Calculated properties

Calculations on rhombohedral sulfur (R-3) (pressure: 1 GPa) with DFT-LDA yield an atomic volume of 18.6 Å³/atom. Measurements on S (R-3) at ambient pressure find a volume of 24.10 Å³/atom (diffraction).

With PET-OMat-S (machine-learned potential), we obtain for SnSi4C5 (Cm) an atomic volume of 11.5 Å³/atom.

With PET-OMat-S (machine-learned potential), we obtain for Co3Ni3Pd2 (Pmmm) (remark: without LO-TO splitting) a highest Γ-point phonon frequency of 249 1/cm.

Calculations on CoInMgZr (F-43m) with HSE06 hybrid DFT yield a calculated band gap E_g of 0.74 eV.

Calculations on Bi2K2Na2Zn (R-3m) with optB88-vdW yield an atomic volume of 39.8 Å³/atom.

Calculations on CrPd12 (Im-3) with r2SCAN meta-GGA (remark: not the ground state) yield a lowest zone-center optical phonon frequency (negative if imaginary) of -200.1 1/cm.

Calculations on BaCdCu4O6 (Pmm2) with rMS-RPBEl (remark: doubtful: it includes the strain energy of another functional's geometry) yield a ΔE_f of -0.83 eV atom⁻¹.

Calculations on KZr3O6 (Cm) with GGA-PBEsol yield an atomic volume of 13.3 Å³/atom.